DFT results

| Formula | Space group | Case | Theory | Remark | Result | lab value |
|---|---|---|---|---|---|---|
| K3LaBr6 | R-3 | point defect Na_K (site 1 of 2), substitution level 1/12 | r²SCAN | - | calculated largest spacing between adjacent energy levels near the Fermi level 4.587 eV; calculated occupied-unoccupied gap 4.587 eV | - |
| Ho3CuSiS7 | P63 | point defect v_S^× (site 1 of 3), periodic cell with 24 atoms | HISS | - | calculated largest spacing between adjacent energy levels near the Fermi level 1.939 eV; calculated occupied-unoccupied gap 1.939 eV; total magnetic moment per cell 24 μB; maximum site-projected spin moment 3.994 μB | - |
| AgNCO | R-3 | point defect In_Ag, In doping level: 16.7% | HSE | - | calculated largest spacing between adjacent energy levels near the Fermi level 3.736 eV; calculated occupied-unoccupied gap 3.736 eV | - |
| YAgS2 | P3m1 | point defect S_Ag^×, periodic cell with 36 atoms | DD-r²SCANH | doubtful: a label or description may not fit the structure that was computed | calculated largest spacing between adjacent energy levels near the Fermi level 2.557 eV; calculated occupied-unoccupied gap 0.705 eV; total magnetic moment per cell 1 μB; maximum site-projected spin moment 0.216 μB | - |
| YSc4In3N8 | P2/m | - | HSE | - | calculated largest spacing between adjacent energy levels near the Fermi level 2.144 eV; calculated occupied-unoccupied gap 2.144 eV | - |
| SiP | - | point defect v_Si^× in a sheet, periodic cell with 64 atoms | GGA-PBEsol | - | calculated largest spacing between adjacent energy levels near the Fermi level 1.305 eV; calculated occupied-unoccupied gap 0.000 eV | - |
| Ba2CrO3F | P4/nmm | point defect v_Ba^× (next to 5 F and 4 O), periodic cell with 28 atoms | DD-r²SCANH | - | calculated largest spacing between adjacent energy levels near the Fermi level 1.704 eV; calculated occupied-unoccupied gap 0.000 eV; total magnetic moment per cell 10 μB; maximum site-projected spin moment 2.743 μB | - |
| ordered ZrBr2.5Cl0.5 | Amm2 | - | HSE06+D3(BJ) | - | calculated largest spacing between adjacent energy levels near the Fermi level 1.536 eV; calculated occupied-unoccupied gap 0.981 eV | - |
| Cs3FeBr5 | I4/mcm | point defect Ga_Fe, substitution level 1/4 | HSE | doubtful | calculated largest spacing between adjacent energy levels near the Fermi level 1.627 eV | - |
| Cs2Sn2O3 | R-3m | neutral Sn vacancy, 28-atom cell | DD-RSH-CAM | - | calculated largest spacing between adjacent energy levels near the Fermi level 2.300 eV | - |
| BiO2 | P-1 | - | DD-PBE0 | - | calculated largest spacing between adjacent energy levels near the Fermi level 2.396 eV; calculated occupied-unoccupied gap 2.396 eV | BiO2 (monoclinic, C2/c): optical gap = 2.0 eV (powder, UV-Vis diffuse reflectance) |
| ordered Sc0.875In0.125N | Pmmm | point defect v_N^× (site 2 of 5), periodic cell with 32 atoms | r²SCAN+D3(BJ)-ATM | - | calculated largest spacing between adjacent energy levels near the Fermi level 0.523 eV; calculated occupied-unoccupied gap 0.000 eV | - |
| Ga8P3As4Sb | Pm | point defect P_As^× (site 3 of 4), periodic cell with 32 atoms | GW (G0W0@r²SCAN) | - | calculated largest spacing between adjacent energy levels near the Fermi level 1.335 eV; calculated occupied-unoccupied gap 1.335 eV | - |
| NaHf2VF11 | C2/m | - | r²SCANh | - | calculated largest spacing between adjacent energy levels near the Fermi level 5.396 eV; calculated occupied-unoccupied gap 3.485 eV; maximum site-projected spin moment 2.448 μB | - |
| K2FeO6I | Fm-3m | point defect v_O^×, periodic cell with 40 atoms | HSE | not the ground state | calculated largest spacing between adjacent energy levels near the Fermi level 1.117 eV; calculated occupied-unoccupied gap 1.117 eV; total magnetic moment per cell 20 μB; maximum site-projected spin moment 4.228 μB | - |
| CuCoNiO4 | Imma | point defect v_Cu^×, periodic cell with 28 atoms | HISS | doubtful: the cells may be in different spin or electronic states, so their differences needn't come from the stated change | calculated largest spacing between adjacent energy levels near the Fermi level 0.484 eV; calculated occupied-unoccupied gap 0.484 eV | - |
| RaIn2P2 | P63/mmc | point defect In_i^×, periodic cell with 30 atoms | HSE | - | calculated largest spacing between adjacent energy levels near the Fermi level 0.215 eV; calculated occupied-unoccupied gap 0.000 eV | - |
| Cs2ScCl5 | P4/mmm | point defect Zr_Sc, substitution level 1/4 | HSE | - | calculated largest spacing between adjacent energy levels near the Fermi level 3.688 eV; calculated occupied-unoccupied gap 1.266 eV; total magnetic moment per cell 1 μB; maximum site-projected spin moment 0.684 μB | - |
| MgBeSn2As4 | I-4 | - | r²SCANh | - | calculated largest spacing between adjacent energy levels near the Fermi level 1.364 eV; calculated occupied-unoccupied gap 1.364 eV | - |
| Ag2O3 | Fdd2 | point defect Mo_Ag, substitution level 1/12 | HSE | - | calculated largest spacing between adjacent energy levels near the Fermi level 1.173 eV; calculated occupied-unoccupied gap 0.000 eV | - |
| rock-salt AgCl | - | point defect Co_Ag, substitution level 1/16 | HSE | doubtful | calculated largest spacing between adjacent energy levels near the Fermi level 1.169 eV | undoped AgCl (Fm-3m): band gap = 3.25 eV |
| LaAgOSe | P4/nmm | - | DD-r²SCANH | - | calculated largest spacing between adjacent energy levels near the Fermi level 2.561 eV; calculated occupied-unoccupied gap 2.561 eV | - |
| Cs4Ag2PBi | Amm2 | point defect v_Ag^×, periodic cell with 32 atoms | HSE | doubtful: a missing or small moment may come from starting with too little spin, or none | calculated largest spacing between adjacent energy levels near the Fermi level 1.219 eV | - |
| In5GaTeSe5 | P3m1 | point defect Ga_In^× (site 4 of 5), periodic cell with 36 atoms | evGW0@r²SCAN | - | calculated largest spacing between adjacent energy levels near the Fermi level 1.242 eV; calculated occupied-unoccupied gap 1.242 eV | - |